When reidite (zirconium silicate) (space group No. 88) is calculated with PBEsol, the shear modulus μ is 109 GPa and the Young's modulus E is 285 GPa. As measured, ZrSiO4 (I41/amd) has a shear modulus of 109.3 GPa (single crystal, 295 K, Voigt-Reuss-Hill average of measured adiabatic elastic constants). As measured, ZrSiO4 (zircon, I41/amd) has a Young's modulus of 206 GPa.
When C3Ca2MgP2 (space group No. 164) is calculated with r²SCAN, the shear modulus μ is 47 GPa and the Young's modulus E is 117 GPa.
When Ga2O5Si (space group No. 2) is calculated with r²SCAN, the volume per atom is 10.0 Å³/atom.
We ran r²SCAN+rVV10 on KSb2Se4 (space group No. 2) and found that its magnetic moment is 0.00 Bohr magnetons per atom.
We ran r²SCAN on Nb6Zr(40-41) (space group No. 148) and found that its work function φ is 3.93 eV.
We ran r²SCAN on C12LiNaSi12 (space group No. 156) and found that its volume per atom is 11.1 Å³/atom.
We ran r²SCAN+U on Fe2KO6Sb (space group No. 148) and found that its calculated E_gap is 2.52 eV.
We ran r²SCAN+U+rVV10 on the (01-12) surface of Ba2SrNi3O9 (space group R-3c) (no spin) and found that its IP is 4.44 eV.
When Tl2SiTe3 (space group Pnma) is calculated with vdW-DF-cx, the calculated direct band gap is 0.12 eV.
We ran HSE06 on AlGaRb2Sn4 (space group No. 9) and found that its calculated E_gap is 0.69 eV.
We ran r²SCAN+rVV10 on CaPb3Se3S (space group Pm-3m) and found that its shear modulus μ is 31 GPa and its Young's modulus E is 79 GPa.
When Cl8S3SeSn2Zn4 (space group No. 6) is calculated with HSE06, the calculated Eg^SOC is 2.10 eV.
We ran a fit to the RPA's screening (on r²SCAN's bands) on Zn2TeSe (space group R3m) and found that its screening wavenumber is 1.20 Å⁻¹.
We ran G0W0 with the Bethe-Salpeter equation (from r²SCAN) on O9Sc2Ti3 (space group No. 15) and found that its G0W0-BSE energy of the first direct exciton is 3.94 eV and its calculated exciton binding energy Eb accounted for in the optical band gap is 0.65 eV.
We ran r²SCANh on Cr4GeO18Ti5 (space group No. 1) (remark: the magnetic order is undecided) and found that its magnetic moment is 0.21 Bohr magnetons per atom.
When silver tetraiodozincate (space group No. 227) is calculated with r²SCAN+rVV10, the theoretical density is 5.90 g/cm³, the ΔE vs. competing phases is 37 meV atom⁻¹ and the E_coh is 2.38 eV per atom.
We ran time-dependent r²SCAN on B4ReW (space group No. 51) and found that its position of the main maximum of −Im(1/ε) in TD-DFT is 26.6 eV.
When Fe14GaAl (space group Cmmm) is calculated with r²SCAN, the volume per atom is 11.9 Å³/atom.
We ran r²SCAN on Be5Cu5Pd2 (space group No. 123) and found that its volume per atom is 10.4 Å³/atom.
We ran r²SCAN on ordered Zr1.5Ti0.5Ni (space group No. 227) and found that its shear modulus μ is 30 GPa and its Young's modulus E is 84 GPa.
We ran r²SCAN+rVV10 on NaNbO5Si (space group No. 14) and found that its calculated E_gap is 3.92 eV.
We ran r²SCAN on TlLa2VMo2O12 (space group P-1) and found that its volume per atom is 15.0 Å³/atom.
We ran r²SCAN on Al2Cu3Sc (space group No. 164) and found that its intermediate-to-maximum principal plasma frequency ratio is 0.89, its solar absorptance αs (flat surface) is 35 %, its visible light transmission (VLT) at 10 nm film thickness is 29 %, its localised surface plasmon Q factor (−ε1/ε2) for 633 nm light is 0.40, its reflectance at 633 nm is 56 % and its absolute reflectance anisotropy between polarizations at 633 nm is 12 points.
When Au2Y (space group No. 139) is calculated with r²SCAN, the rms group velocity of electrons at the Fermi energy is 7.50 10⁵ m/s, the unscreened plasma frequency along a is 4.82 eV, the plasma frequency along the b axis is 4.82 eV and the c-axis plasma frequency is 5.14 eV.
When Bi2O9W2 (space group No. 60) is calculated with r²SCAN, the volume per atom is 13.6 Å³/atom. In the lab, it shows a volume of 13.41 Å³/atom (298 K, diffraction).
We ran r²SCAN on tantalum dioxybromide (space group No. 191) and found that its electronic contribution to the dielectric constant from r2SCAN is 3.37.
When Ga2I3Tl (space group No. 11) is calculated with HSE06, on the structure from r²SCAN+rVV10, of the electrons alone, at long wavelengths, the birefringence at the HSE06 level is 0.101 and the HSE06 refractive index is 2.728.
We ran r²SCAN+rVV10 on CaZrTiN3 (space group P3m1) and found that its theoretical density is 5.21 g/cm³, its ΔE vs. competing phases is 76 meV atom⁻¹, its E_coh is 6.41 eV per atom and its total DOS at the Fermi energy is 0.26 per eV per atom.
We ran r²SCAN+D4 on AlBi2Te3 (space group No. 164) and found that its volume per atom is 35.1 Å³/atom.
When La2LiMg16(21-31) (space group No. 160) is calculated with r²SCAN, the γ_surf is 0.89 J m-2.
We ran r²SCAN on Be2MgSe3 (space group No. 9) and found that its magnetic moment is 0.00 Bohr magnetons per atom.
We ran r²SCAN+rVV10 on Cu2GeHgS3Te(001) (space group No. 8) (remark: may be polar) and found that its γ_surf is 0.79 J m-2.